(111) Nb₃Zn₃C surface (Fd-3m); r²SCAN; surface energy: 2.25 J/m²
KGdZnTe₃ (Cmcm); r²SCAN; formation energy: -1.27 eV per atom
Hg3OCl4 (P213); r2SCAN+rVV10; density: 6.51 g/cm³; energy above competing phases: -3 meV/atom; cohesive energy: 2.05 eV/atom
Th₂Ru (C2/m); r²SCAN; shear modulus: 32 GPa; Young's modulus: 82 GPa
(110) LiCaAu₅ surface (I-4m2); r²SCAN; adsorption energy of whole H2 in r2SCAN: -0.11 eV
VNiB (Pnma); r²SCAN; density: 7.09 g/cm³; energy above competing phases: 37 meV/atom; cohesive energy: 5.75 eV/atom; states at Fermi level: 0.19 per eV per atom
Ag₂InAlSeS₃ (P1); r²SCAN; volume: 23.6 Å³ per atom
(100) beta-sodium vanadium trioxide surface, another cut; r2SCAN+rVV10 (remark: perhaps lowered by a distortion); surface energy: 0.82 J/m²
NaCl-type zinc(II) sulfide; r²SCAN; shear modulus: 54 GPa; Young's modulus: 138 GPa [observed: ZnS (F-43m): shear modulus 30.9 GPa (isotropic average of measured elastic constants); ZnS (zinc blende, F-43m): Young's modulus 74.5 GPa]
RhPd₂ (I4/mmm); r²SCAN; largest atomic moment: 1.31 μB; magnetisation: 0.59 T; size of the spin polarisation at Fermi level: 56 %; lead of parallel spins over the best other order: 49 meV per magnetic atom
Sc₂CoAgSn₂ (P2₁/m); r2SCAN+rVV10; formation energy: -0.48 eV per atom
Li₃Cu₄Si₂ (P-3m1); r²SCAN; shear modulus: 56 GPa; Young's modulus: 139 GPa
BeGa₂S₄ (I-42m); GGA-PBEsol; volume: 18.8 Å³ per atom
La₂HfN₃ (Immm); r²SCAN; density: 8.14 g/cm³; cohesive energy: 6.31 eV/atom; states at Fermi level: 0.101 per eV per atom
YCuGa2 (Cmmm); r²SCAN; volume: 18.3 Å³ per atom
MgZn₃O₄ (Cm); the study of doping limits (r2SCAN, against HSE06's band edges); n-type doping limit below the conduction-band bottom: -1.53 eV; p-type doping limit above the valence-band top: 0.24 eV
Zr₈C₃N₄ (I4/mmm); r²SCAN; net magnetic moment: 0.00 μB per atom
Ni2HfGe (Cmcm); r²SCAN; net magnetic moment: 0.00 μB per atom
Ta₃GaC₂ (P6₃/mmc); r²SCAN; volume: 13.1 Å³ per atom
(100) Ag₁₈RhN₆Se₅O₁₈ surface (P1); r²SCAN (remark: may be polar); surface energy: 0.49 J/m²
Y₂Zr₂N₃ (R-3m); r²SCAN; mean surface energy of the equilibrium shape: 1.228 J/m²; share of the equilibrium shape on its main form of face: 57 %; flatness of the equilibrium shape: 1; elongation of the equilibrium shape: 1.06; sphericity of the equilibrium shape: 0.85; formation energy of a 5 nm particle: -1.444 eV per atom
Cu2MgSiSe3S (Cm), As on Si's site; r2SCAN, against HSE06's band edges; defect's donor level, below the conduction-band bottom: 1.40 eV; defect's acceptor level, above the valence-band top: 1.34 eV; defect's deepest level, from the nearer band edge: 0.88 eV
Ba₃Ga₂O₆ (I4/mmm); HSE06; formation energy: -2.36 eV per atom
Y5Ga3 (P63/mcm); r2SCAN+rVV10; net magnetic moment: 0.11 μB per atom